DFT results

crystal, space group, case, theory, remark, calculated VBM–CBM gap [eV], experiment
AgSe, #87, -, GGA-PBEsol, -, 0.00, -
CaNbO3, #221, lattice parameters set to CaVO3 values, PBEsol+DMFT, -, 0.00, -
RhCo7, #225, "under biaxial strain of +4.5% in the (001) plane, other dimensions fixed", r²SCAN, -, 0.00, -
UNi4Al, #216, -, r2SCAN+rVV10, -, 0.00, -
NiAlCl6, #12, "under biaxial strain of +4.5% in the (100) plane, other dimensions fixed", HSEsol, -, 0.87, -
W2VSnS8, #44, -1.5% (010) biaxial strain, HSE06+D3(BJ), -, 0.00, -
Y2ZnMnO6, #12, spins antiparallel between neighbouring (110) planes, HSE, -, 3.51, -
MgZrS2, #194, -, WC, -, 0.34, -
ZnHg4SeTe4, Imm2, -, HSE, -, 0.18, -
InGa3SbAs3, P1, on the lattice of InAl3SbAs3, LC-ωPBE, -, 4.94, -
C4H5N3O2, #1, under 6 GPa, r2SCAN+D4, -, 2.06, -
BaNiSe2O8, #148, -, PBE0, -, 5.80, -
S2As2O9, #14, under 0.5 GPa, HSE06+D3(BJ), -, 6.01, -
HfWSe4, #10, -, HSE, -, 0.00, -
K6ZnCdH10, #121, -, vdW-DF-C09, -, 3.58, -
MnWB, #127, lattice parameters set to MoWB values, PBEsol+SOC, -, 0.00, -
ordered Al0.5Ga1.5O3, #146, +1% (0001) biaxial strain, DFT-LDA, -, 3.19, "Al0.5Ga1.5O3 (alloy, monoclinic beta, C2/m): band gap 5.15 eV (film, XPS energy loss onset)"
Yb4SiSe3, #13, -, GGA-PBEsol, -, 0.00, -
V5Pd, #123, -0.8% (001) biaxial strain, optB88-vdW, -, 0.00, -
ZrNi2Al5, #139, -, HSE, -, 0.00, -
C4Cl4S3, #2, +1.5% (001) biaxial strain, r2SCAN+rVV10, -, 1.95, -
MgSiAsP, #1, "P1 site ordering, fraction of unlike pairs = 58%", HSE, -, 1.86, -
MnMo, #129, -, BEEF-vdW, not the ground state, 0.00, -
MoNi7, #225, -1.5% (001) biaxial strain, r²SCAN, -, 0.00, -
SrLi2Cu, #63, -, HSE, -, 0.00, -
RbVN2, #227, lattice parameters set to CsVN2 values, r²SCAN, -, 0.74, -
ScTl3C3, #194, -, SCAN+rVV10, -, 0.00, -
Cr7Ge, #200, -1% (111) biaxial strain, GGA-PBEsol, -, 0.00, -
TaW4Cr4, I4/mmm, +2% biaxial strain in the (001) plane, r2SCAN+SOC, -, 0.00, -
B4 magnesium selenide, -, -2.25% uniaxial strain parallel to [11-20], GGA-PBEsol, -, 2.54, "unstrained MgSe (zinc blende, F-43m): band gap 4.05 eV (300 K)"
Ag3In4Sn, #99, -, r²SCAN, -, 0.00, -
ZrHfSe2Te2, #10, -, PBEsol+SOC, -, 0.00, -